How well do first-principles methods describe Cs2UO2Br4 (P21/c)?

Volume
- calculated, r²SCAN: 34.68 Å³/atom
- calculated, r2SCAN+rVV10: 32.76 Å³/atom
- measured: 33.64 Å³/atom (diffraction)
- measured: 33.03 Å³/atom (100 K, diffraction)